Formula & Space group & System & experiment & Theory & Remark & Result \\
\hline
Ti3Mo4 & I4/mmm, #139 & +1.6% biaxial (001) strain at constant perpendicular cell length & - & GGA-PBEsol & - & DOS within ~0.2 eV of EF 1.104 states/eV per atom; strain-induced change in total energy 11.04 meV per atom; mean biaxial stress (tension positive) 6.969 GPa \\
Ag2HgGeSeTe3 & Ama2 & - & - & PET-OMat-S (machine-learned potential) & - & volume per atom 32 Å³/atom \\
Rh7Sn3 & C2/m, #12 & - & - & r²SCAN & - & unit-cell parameter a 14.27 angstrom; unit-cell edge length b 4.047 angstrom; lattice parameter c 5.578 angstrom; ρ 11.52 g/cm³; mean nearest-neighbour distance 2.701 angstrom; conventional unit cell angle β 105.6 deg \\
Fe3C & P6322 & - & Fe3C (Pnma): volume 9.68 Å³/atom (160 K, diffraction) & PET-OMat-S (machine-learned potential) & - & volume per atom 10 Å³/atom \\
V4Pt5Pd & P4/mmm, #123 & - & - & LDA & doubtful: it includes the strain energy of another functional's geometry & formation energy from the elements -0.5 eV per atom \\
Y2SnTe4 & P-1, #2 & P-1-ordered & - & PET-OMAD-S (machine-learned potential) & - & G_VRH 16.65 GPa; VRH-averaged elastic modulus E 42.68 GPa; max. Γ phonon freq. (computed cell) 175.1 cm⁻¹; energy relative to the ordered C2/m structure -1.747 meV per atom; VRH Poisson's ratio 0.282; isotropic aggregate VP 3.087 km/s \\
Sn2TiO4 & P4_2/mbc, #135 & +3% [110] uniaxial strain, lateral dimensions fixed & - & r²SCAN & - & mean nearest-neighbour distance 2.021 angstrom; smallest first-neighbour distance of titanium 1.978 angstrom; maximum first-shell bond length around titanium 2.004 angstrom \\
Sc6Ru3Ir2 & Immm, #71 & - & - & r²SCAN & - & Debye temperature derived from elastic moduli 313.0 K \\
Ti4GeC2P & P-6m2, #187 & uniaxially strained by -1% along [11-20] & - & r²SCAN & - & unit-cell parameter a 3.140 angstrom; lattice parameter c 12.18 angstrom; ρ 5.123 g/cm³; mean nearest-neighbour distance 2.257 angstrom; smallest first-neighbour distance of germanium 2.741 angstrom; maximum first-shell bond length around germanium 2.743 angstrom \\
Zn4S2SeTe & Pm & -0.8% biaxial strain in the (001) plane & - & r²SCAN & - & volume per atom 22 Å³/atom \\
ordered In0.5Ga0.5BAs2 & P1, #1 & (001) in-plane biaxial strain of +0.75% & - & GGA-PBEsol & doubtful: the gap is so narrow that the bands may be crossed or inverted & theoretical electronic band gap 0.1 eV \\
FeNi2Ga & P4/mmm, #123 & external pressure of 2.5 GPa & - & GGA-PBEsol & - & atomic orbital magnetic moment (most magnetic element) 0.085 μB \\